hybrid DFT (HSE06) predicts that IrKO<sub>2</sub> [R-3m] has a computed smallest valence-to-conduction band separation at the same k-point of 3.75 eV.
r²SCAN+rVV10 predicts that Nb<sub>3</sub>Se<sub>8</sub>Br<sub>4</sub> [P-1] has a computed smallest valence-to-conduction band separation at the same k-point of 0.68 eV.
hybrid DFT (HSE06) gives tetragonal GeS<sub>2</sub> [I-42d] a computed smallest valence-to-conduction band separation at the same k-point of 3.83 eV and a computed band gap including spin-orbit coupling of 3.57 eV. In experiments on GeS2 (amorphous), the optical gap is 3.07 eV.
hybrid DFT (HSE06) gives OsGa2 [Fddd] a computed smallest valence-to-conduction band separation at the same k-point of 1.58 eV, a computed band gap including spin-orbit coupling of 1.20 eV, a mass density of 12.94 g/cm³ and a ΔE vs. competing phases of 55 meV per atom.
hybrid DFT (HSE06) gives NbCsOF<sub>4</sub> [C2] a computed smallest valence-to-conduction band separation at the same k-point of 6.39 eV.
hybrid DFT (HSE06) gives AlCoMgO<sub>4</sub> [Imma] a computed smallest valence-to-conduction band separation at the same k-point of 4.29 eV.
DFT (r2SCAN) predicts that TaBiO<sub>4</sub> [C2/c] has a computed smallest valence-to-conduction band separation at the same k-point of 3.62 eV. When TaBiO4 (P-1) is measured, the band gap is 3.06 eV (powder, UV-vis diffuse reflectance).
HSEsol predicts that AlZn<sub>2</sub>CsTe<sub>4</sub> [C222<sub>1</sub>] has a computed smallest valence-to-conduction band separation at the same k-point of 2.12 eV, a computed band gap including spin-orbit coupling of 1.91 eV, a mass density of 5.21 g/cm³ and a ΔE vs. competing phases of 52 meV per atom.
HSE06+D3 predicts that Zn<sub>3</sub>Cs<sub>4</sub>As<sub>2</sub>S<sub>2</sub> [Cccm] has a computed smallest valence-to-conduction band separation at the same k-point of 2.36 eV, a computed band gap including spin-orbit coupling of 2.32 eV, a mass density of 5.01 g/cm³ and a ΔE vs. competing phases of 12 meV per atom.
hybrid DFT (HSE06) predicts that Cu4Mo5O17 [P-1] has a computed smallest valence-to-conduction band separation at the same k-point of 1.99 eV, a computed band gap including spin-orbit coupling of 1.97 eV, a mass density of 5.16 g/cm³ and a ΔE vs. competing phases of 35 meV per atom.
hybrid DFT (HSE06) predicts that HfBa<sub>2</sub>O<sub>4</sub> [I4/mmm] has a computed smallest valence-to-conduction band separation at the same k-point of 5.06 eV.
hybrid DFT (HSE06) predicts that Re<sub>3</sub>W<sub>2</sub>O<sub>2</sub>N<sub>8</sub>H<sub>5</sub> [Cm] has a computed smallest valence-to-conduction band separation at the same k-point of 2.61 eV.
hybrid DFT (HSE06) gives La2MgAl2O7 [P-421m] a computed smallest valence-to-conduction band separation at the same k-point of 6.04 eV.
hybrid DFT (HSE06) gives BeLiP [P4/nmm] a computed smallest valence-to-conduction band separation at the same k-point of 2.24 eV.
hybrid DFT (HSE06) gives AlCdAgTe<sub>3</sub> [Cm] a computed smallest valence-to-conduction band separation at the same k-point of 1.34 eV and a computed band gap including spin-orbit coupling of 1.21 eV.
hybrid DFT (HSE06) predicts that SnPb<sub>3</sub>Te<sub>4</sub> [Pm-3m] has a computed smallest valence-to-conduction band separation at the same k-point of 0.36 eV.